| compound | space group | case | functional | remark | result | expt. |
|---|---|---|---|---|---|---|
| Mn2Sb2Te5 | P-3m1 | +1.5% uniaxial strain along [11-20] | PBE+D3(BJ) | - | net magnetization 1.1 μ_B/atom | - |
| Ga$_4$PAs$_3$ | P$\bar{4}$m2, tetragonal | constrained to the Al$_4$PAs$_3$ lattice | PBE+D3(BJ) | - | calculated E$_g$^dir 0.706 eV | Ga4PAs3 (alloy, F-43m): band gap = 1.72 eV (film, photoluminescence) |
| BiAlO$_3$ | R3c, rhombohedral | constrained to the BiFeO$_3$ lattice | DFT-PBEsol | - | average nearest-neighbor distance 1.991 Å; average of the 6 shortest interatomic distances from the Al site 1.987 Å | - |
| cubic BaZrO$_3$ | - | under 1.5 GPa pressure | DFT-PBEsol | - | volumetric mass density 6.347 g/cc; average nearest-neighbor distance 2.256 Å; average of the 5 shortest interatomic distances from the Ba site 2.946 Å | BaZrO3 (cubic perovskite, Pm-3m) at ambient pressure: density = 6.24 g/cm³ |
| InGaO$_3$ | R32, rhombohedral | under biaxial strain of -1.5% in the (0001) plane | DFT-PBE | doubtful | harmonic mean of the directional hole effective masses 2.391 m₀ | - |
| HfNb$_2$O$_6$ | C222, orthorhombic | - | DFT (LDA) | - | density of states within about 0.2 eV of the Fermi energy 0.619 states/eV per atom | - |
| Cr2AlNbSe6 | R3 | +1.5% biaxial strain in the (0001) plane | revPBE | - | net magnetization 0.4 μ_B/atom | - |
| Li3Ni3TeO8 | R-3m | -2.4% biaxial strain in the (0001) plane | SevenNet-0 (machine-learned potential) | - | strain energy E$_s$ 8.378 meV per atom; average in-plane stress (σ$_{xx}$ + σ$_{yy}$)/2 (tensile > 0) -5.771 GPa | - |
| HfTiI$_8$ | C2, monoclinic | - | PBE+D3(BJ) | - | volume 38 Å3/atom | - |
| beta-Si3N4 | P63/m | +1.2% uniaxial strain along [1-100] | GFN1-xTB (tight binding) | - | volume 11 Å3/atom | unstrained Si3N4 (P63/m): volume = 10.39 Å³/atom (200 K, diffraction) |
| MnTiO$_3$-I | - | - | rigid-ion Morse (force field) | - | volume 11 Å3/atom | volume = 10.89 Å³/atom (diffraction) |
| HfReS$_2$Te$_2$ | Imm2, orthorhombic | under biaxial strain of -1% in the (001) plane | PET-MAD-S 1.6 (machine-learned potential) | - | strain energy E$_s$ 1.324 meV per atom; average in-plane stress (σ$_{xx}$ + σ$_{yy}$)/2 (tensile > 0) -0.898 GPa | - |